According to DFT-r2SCAN, scheelite-type NaIO4 has an electronic part of the relative permittivity (εel) of 2.98, a lattice contribution to the static dielectric constant of 5.14, a real part of the refractive index of 1.73, a birefringence Δn of 0.048, a below-gap reflectance of 0.071 and an electronic polarizability of 7.95 Å³ per formula unit. In the lab, it shows a refractive index of 1.743 (powder, at 589 nm, along c, grain immersion in white light). According to DFT-HSE06, K1 Sm1 Te2 [R-3m] has a σ/τ (undoped, 900 K) of 0.00011 ×10¹⁸ per Ω m s. At the DFT-r2SCAN level, Au1 K1 O2 [Pmmm] shows a vibrational free energy at 50 K of 53 meV atom⁻¹, a vibrational free energy at 100 K of 50 meV atom⁻¹, a vibrational free energy at 200 K of 35 meV atom⁻¹, a vibrational free energy at 298 K of 11 meV atom⁻¹, a vibrational free energy at 600 K of -99 meV atom⁻¹ and a vibrational free energy at 1000 K of -303 meV atom⁻¹. According to DFT-r2SCAN, Ag1 In1 Mg2 S4 [I-42m] has a powder d_eff of 3.79 pm/V, a d_max for E(2ω) ∥ E(ω) of 5.18 pm/V and a Miller δ of 0.068 pm/V. At the DFT-r2SCAN level, Al1 O3 Sc1 [P2_1/m] (at a temperature of 600 K) shows a single-grain lattice thermal conductivity κl (a axis, 100 nm grain) of 7.5 W m⁻¹ K⁻¹, a κL ∥ b (within one 100 nm grain) of 12 W m⁻¹ K⁻¹ and a single-grain lattice thermal conductivity κl (c axis, 100 nm grain) of 7.2 W m⁻¹ K⁻¹. At the DFT-r2SCAN level, Co1 S4 V2 [C2/m] shows a net magnetization of 0.1 μ_B/atom. According to DFT-r2SCAN, Ba1 F6 Ga1 In1 [P3m1] has a formation energy from the elements of -3.1 eV/atom. According to DFT-r2SCAN, La2 S5 Th1 [Pnma] (remark: without LO-TO splitting) has a maximum zone-center phonon frequency (no LO-TO splitting) of 329 cm^-1. At the DFT-r2SCAN level, F8 Mg2 Pd1 [C2/m] shows a specific heat at constant volume at 298 K of 0.716 kJ/(kg K). According to DFT-r2SCAN, langasite-type Sr3Ga3NbSi2O14 has a frequency of the strongest IR mode of 592 cm^-1, a maximum IR mode intensity of 2512 km/mol, an IR intensity summed over all modes of 17458 km/mol and a wavenumber of the highest-lying longitudinal polar phonon of 1034 cm^-1. At the DFT-r2SCAN level, Mo1 O6 Sr2 Zn1 [Fm-3m] shows an energy above the convex hull of 13 meV atom⁻¹, a crystal binding energy relative to isolated atoms of 5.36 eV/atom and a crystallographic density Dx of 5.77 g cm⁻³. According to DFT-r2SCAN, Cu1 S7 Sn1 Tb3 [P6_3] (at a temperature of 600 K) has a phonon frequency at 50% of cumulative κ_lat (grain size 100 nm) of 34 cm^-1 and a phonon frequency at 90% of cumulative κ_lat (grain size 100 nm) of 100 cm^-1.